HfTiO4 (space group C2), (100) surface, 4.9 Å film / PBE / ionization potential (IP) 8.06 eV
AlN<sub>2</sub>P (space group #12), 2D sheet, 2 layers / PW91 / ionization potential (IP) 5.73 eV
ordered ZnS<sub>0.5</sub>Se<sub>0.5</sub> (space group #8), (010) facet, 7.8 Å film / PBEsol / ionization potential (IP) 5.96 eV
cassiterite (O<sub>2</sub>Sn), (100) facet, 11.9 Å film / revPBE / ionization potential (IP) 7.72 eV; vs experiment: O2Sn (P42/mnm): ionisation energy = 7.9 eV
ordered Ge<sub>0.25</sub>Si<sub>0.75</sub> (space group #51), (110) facet, 6.9 Å film, hydrogen-capped / SCAN / ionization potential (IP) 5.61 eV
CdS<sub>2</sub>SeZn<sub>2</sub> (space group #44), (100) facet, 8.0 Å film / HSE06@PBE / ionization potential (IP) 6.58 eV
β-GaSe, 2D sheet, 4 layers / LDA / ionization potential (IP) 5.45 eV; vs experiment: GaSe (P-6m2): ionisation energy = 5.4 eV (ultraviolet photoemission in ultrahigh vacuum)
Ag<sub>4</sub>O<sub>4</sub>W (space group #139), (001) facet, 9.7 Å film / revTPSS / ionization potential (IP) 5.21 eV
chalcopyrite CuInSe2 (space group I-42d), (110) surface, 4.1 Å film / LDA / ionization potential (IP) 5.56 eV; vs experiment: CuInSe2 (I-42d): ionisation energy = 5.65 eV (single crystal, (011) face, photoelectron spectroscopy)
α-GeTe (space group R3m), (11-20) surface, 12.7 Å film / PBEsol / ionization potential (IP) 4.73 eV
2H-AgCoO2 (space group P63/mmc), (11-20) surface, 7.1 Å film / r2SCAN / ionization potential (IP) 4.74 eV
In3GaTe4 (space group I-42m), (100) surface, 12.3 Å film / r2SCAN / ionization potential (IP) 4.73 eV
rock-salt BrRb, (110) facet, 9.7 Å film / PBE0@PBE / ionization potential (IP) 6.81 eV
9R-SZn (space group #160), (11-20) facet, 5.7 Å film / PBEsol / ionization potential (IP) 6.15 eV; vs experiment: SZn (phase not stated): ionisation energy = 7.5 eV
GeSi<sub>5</sub> (space group #44), (100) facet, 7.7 Å film, hydrogen-capped / WC / ionization potential (IP) 4.64 eV
rock-salt OSr (space group #225), (001) facet, 15.6 Å film / HSE06@PBE / ionization potential (IP) 4.85 eV